Simulation summary

Within PET-OMAD-S (machine-learned potential), B2 LaHg (remark: without LO-TO splitting) is found to have a highest zone-center phonon of 80 cm⁻¹.
PtAu (R-3m) was studied in MACE-MPA-0 (machine-learned potential) (remark: without LO-TO splitting), where its highest zone-center phonon equals 151 cm⁻¹.
chalcopyrite CuTlTe2 was studied in DFT (PBEsol) (remark: without LO-TO splitting), where its highest zone-center phonon equals 182 cm⁻¹.
Within r2SCAN meta-GGA, TiW2 (#139) (remark: without LO-TO splitting) is found to have a highest zone-center phonon of 265 cm⁻¹.
Within PET-OMat-S (machine-learned potential), TaHf2C3 (#164) (remark: without LO-TO splitting) is found to have a highest zone-center phonon of 650 cm⁻¹.
CdCN2 (#166) was studied in DFT (PBEsol) (remark: without LO-TO splitting), where its highest zone-center phonon equals 2042 cm⁻¹.
wurtzite ZnO was studied in DFT (PBEsol) (remark: without LO-TO splitting), where its highest zone-center phonon equals 531 cm⁻¹. In the lab, ZnO (P63mc) shows a highest zone-centre phonon of 551.7 cm⁻¹ (single crystal, 10 K, inelastic neutron scattering).
Within DFT (PBEsol), ScAl2N3 (#156) (remark: without LO-TO splitting) is found to have a highest zone-center phonon of 765 cm⁻¹.